DFT results

Q: What does PBE+SOC give for antifluorite diiridium phosphide?
A: The electronic DOS in a window of about ±0.2 eV centered on the Fermi energy is 0.345 states/eV per atom and the average Fermi velocity is 8.429 10⁵ m/s.

Q: What does optB88-vdW give for a sheet of TiSSe?
A: The electronic DOS in a window of about ±0.2 eV centered on the Fermi energy is 0.215 states/eV per atom.

Q: What does MS2 give for Co₂NCl (space group P3m1, #156)?
A: The electronic DOS in a window of about ±0.2 eV centered on the Fermi energy is 0.484 states/eV per atom, the average Fermi velocity is 3.567 10⁵ m/s, the spin polarization ratio near the Fermi energy is 14.51 % and the largest local spin magnetic moment μ_spin is 1.841 μ_B.

Q: What does PBE give for nickel?
A: The electronic DOS in a window of about ±0.2 eV centered on the Fermi energy is 1.653 states/eV per atom, the average Fermi velocity is 2.859 10⁵ m/s, the spin polarization ratio near the Fermi energy is -78.66 % and the largest local spin magnetic moment μ_spin is 0.638 μ_B.
Experiment gives Ni (Fm-3m) an ordered moment of 0.62 μB (for Ni, neutron scattering).